Simulation summary

Ta2HfC3 (space group I4/mmm) was studied in PBE, where its DOS within ~0.2 eV of E_F equals 0.292 states/eV per atom.
Within LDA, Ga3AlAs4 (space group P-4m2) is found to have a V/N of 22.3 Å^3/atom.
ScF3 (space group Pm-3m) was studied in r²SCAN (remark: doubtful), where its directional harmonic mean hole mass ⟨1/m_h*⟩⁻¹ equals 3.726 m₀.
Within LDA (VWN), wurtzite AlN (space group P6_3mc) ((0001)-plane biaxial strain: +1.5%) is found to have a conduction-band effective mass of 0.30 m₀.
Within PBEsol, PdCuSnSb (space group P3m1) (on the lattice of PdAuSnSb) is found to have a resistivity–mean free path product in the basal plane of 9.624 10⁻¹⁶ Ω m² and a ρλ along the c-axis of 14.69 10⁻¹⁶ Ω m².
Within PBEsol, zinc-blende ZnTe ((001)-plane biaxial strain: -1%) is found to have a calculated density of 5.797 g cm⁻³, a mean nearest-neighbour distance of 2.619 angstrom, a d_min(Te–first shell) of 2.619 angstrom and a largest Te–ligand distance in the first coordination shell of 2.619 angstrom. In the lab, unstrained ZnTe (zincblende, F-43m) shows a density of 5.72 g/cm³ (300 K).
Within PBE, MgGeN2 (space group R-3m) (+0.8% axial strain in the [0001] direction) is found to have a V/N of 9.8 Å^3/atom.
ordered W0.5Mo0.5C (space group P-6m2) was studied in r²SCAN, where its V/N equals 10.4 Å^3/atom.
LiF (space group Fm-3m) was studied in PET-OMAD-S (machine-learned potential), where its VRH shear modulus G equals 56.24 GPa, its polycrystalline Young's modulus (Hill) equals 138.4 GPa, its elastic stiffness coefficient c11 equals 143.3 GPa, its elastic stiffness coefficient c12 equals 56.74 GPa, its elastic stiffness coefficient c44 equals 67.01 GPa and its maximum zone-centre vibrational frequency of the computational cell equals 471.7 cm^-1. Measurements on it find a shear modulus of 48.9 GPa (298 K, Hill average of single-crystal elastic constants, ultrasonic), a Young's modulus of 110 GPa, a C11 of 114.4 GPa (298 K, ultrasonic pulse superposition), a C12 of 47.67 GPa (NaCl type, single crystal, 298 K, adiabatic) and a C44 of 62.8 GPa (NaCl type, single crystal).
beta-Li3Sb was studied in MS2 (remark: doubtful: it includes the strain energy of another functional's geometry), where its heat of formation equals -0.65 eV/atom.
HfTi2N3 (space group I4/mmm) was studied in PBEsol (remark: without LO-TO splitting), where its highest phonon wavenumber at q = 0 (without LO–TO splitting) equals 619 cm^-1.
Within PET-OMAD-S (machine-learned potential), HfMoSi (space group P3m1) is found to have a heat of formation of -0.09 eV/atom.
HfPtSi (space group F-43m) was studied in RPBE, where its calculated energy band gap equals 1.20 eV.
Within PBEsol, AuCu3-type YIn3 (space group Pm-3m) (at 4 GPa) is found to have a DOS within ~0.2 eV of E_F of 0.442 states/eV per atom, a Drude ħω_p (rms average over x, y and z) of 6.514 eV and an orientationally averaged ρλ figure of merit of 10.61 10⁻¹⁶ Ω m².
cubic antiperovskite Sr3PbO was studied in PBEsol, where its V/N equals 26.9 Å^3/atom. Experiment gives it a volume of 27.32 Å³/atom (diffraction).
fluorite-type PtGa2 (space group Fm-3m) was studied in r²SCAN, where its resistivity ρ at 300 K equals 10.9 uOhm cm. In the lab, it shows a resistivity of 19.05 μΩ cm (single crystal, 293 K, four-probe).